{"formula": "Ba6Ag16N", "sg": "Im-3m", "xc": "r²SCAN", "volume [Å³ per atom]": 23.9}
{"formula": "C10H26IKN2O6", "sg": "P-1", "xc": "r2SCAN+rVV10", "volume [Å³ per atom]": 9.0, "experiment": "volume 9.58 Å³/atom (293 K, diffraction)"}
{"formula": "NaLi2PuBr6", "sg": "R3", "xc": "r2SCAN+rVV10", "volume [Å³ per atom]": 27.6}
{"formula": "Ba2Cu2FeF11", "sg": "P32", "xc": "r2SCAN+U", "volume [Å³ per atom]": 13.9}
{"formula": "CsRbPbBr4", "sg": "I4mm", "xc": "r2SCAN+rVV10", "volume [Å³ per atom]": 42.8}
{"formula": "CaNi2Cu10", "sg": "Fmmm", "xc": "r²SCAN", "volume [Å³ per atom]": 12.7}
{"formula": "ScNi2Al", "sg": "P63/mmc", "xc": "r²SCAN", "volume [Å³ per atom]": 14.2}
{"formula": "Li5Mn5O12", "sg": "C2/m", "xc": "r2SCAN+U", "volume [Å³ per atom]": 9.9}
{"formula": "Tm5Ru2O12", "sg": "C2/m", "xc": "r²SCAN", "volume [Å³ per atom]": 12.5}
{"formula": "Sc2Ni2Si", "sg": "Immm", "xc": "r²SCAN", "volume [Å³ per atom]": 15.3}
{"formula": "Sb3PoO9", "sg": "Cmcm", "xc": "r²SCAN", "volume [Å³ per atom]": 13.1}
{"formula": "Cs3Cu3As2", "sg": "R-3m", "xc": "r2SCAN+rVV10", "volume [Å³ per atom]": 29.4}
{"formula": "Na3Pm2HoSe6", "sg": "C2/m", "xc": "r2SCAN+rVV10", "volume [Å³ per atom]": 25.9}
{"formula": "Ca3Pt4Sn4", "sg": "I-43m", "xc": "r²SCAN", "volume [Å³ per atom]": 24.6}
{"formula": "FePdBr6", "sg": "C2/m", "xc": "r2SCAN+U+rVV10", "volume [Å³ per atom]": 26.1}
{"formula": "Ca5Ga6", "sg": "Cmmm", "xc": "r²SCAN", "volume [Å³ per atom]": 25.3}
{"formula": "Rh2PtIn", "sg": "P4/mmm", "xc": "r²SCAN", "volume [Å³ per atom]": 15.4}
{"formula": "Mo3C2", "sg": "R-3c", "xc": "r²SCAN", "volume [Å³ per atom]": 11.7}
{"formula": "Sc4NiRu", "sg": "P4/mmm", "xc": "r²SCAN", "volume [Å³ per atom]": 19.6}
{"formula": "Cs4LaCe3S8", "sg": "R-3m", "xc": "r2SCAN+rVV10", "volume [Å³ per atom]": 31.7}
{"formula": "Zr6CuBi2", "sg": "P-62m", "xc": "r²SCAN", "volume [Å³ per atom]": 22.4}
{"formula": "Nb5Ru6Pd", "sg": "Immm", "xc": "r²SCAN", "volume [Å³ per atom]": 15.6}
{"formula": "LiZrNiAl", "sg": "F-43m", "xc": "r²SCAN", "volume [Å³ per atom]": 14.4}
{"formula": "NaBaAlS3", "sg": "Pnma", "xc": "r²SCAN", "volume [Å³ per atom]": 25.1, "experiment": "volume 24.80 Å³/atom (296 K, diffraction)"}